Computed values

α-Sn in Fd-3m, +1.6% uniaxial strain along [001] by PET-OMAD-S (machine-learned potential) (remark: without LO-TO splitting) -> highest Γ-point phonon frequency 182 cm-1; vs experimental value: Sn (diamond cubic (alpha-Sn), Fd-3m): highest zone-centre phonon = 198 cm⁻¹ (film, 300 K, Raman spectroscopy)